First-principles data

Formula; Space group; Theory; Mean atomic volume [Å³ per atom]; measured
monoclinic WO2; -; HSE06+D3; 10.8; volume 11.09 Å³/atom (diffraction)
antifluorite Rb2O; Fm-3m; r²SCAN+D4; 25.4; volume 25.52 Å³/atom (diffraction)
C15 NbCo2; Fd-3m; LAK; 14.1; volume 12.95 Å³/atom (diffraction)
anatase (TiO2); -; LDA; 11.0; volume 11.35 Å³/atom (298 K, diffraction)
red bronze KMo3O9; C2/m; PBE+D3; 13.9; volume 13.59 Å³/atom (diffraction)
rock-salt TiN; Fm-3m; r²SCAN+D4; 9.4; volume 9.49 Å³/atom (diffraction)
LaAuSb2; P4/nmm; SCAN; 25.9; volume 25.66 Å³/atom (diffraction)
filled skutterudite LaFe4Sb12; -; revPBE+D3; 21.5; -
rock-salt SrSe; Fm-3m; vdW-DF-cx; 30.1; volume 30.23 Å³/atom (diffraction)
D022 NbAl3; I4/mmm; vdW-DF3-opt2; 15.8; -
L12 Zr3Al; -; SCAN; 20.9; volume 21.18 Å³/atom (diffraction)
Mn3Sn; P63/mmc; optB86b-vdW; 13.9; volume 15.77 Å³/atom (diffraction)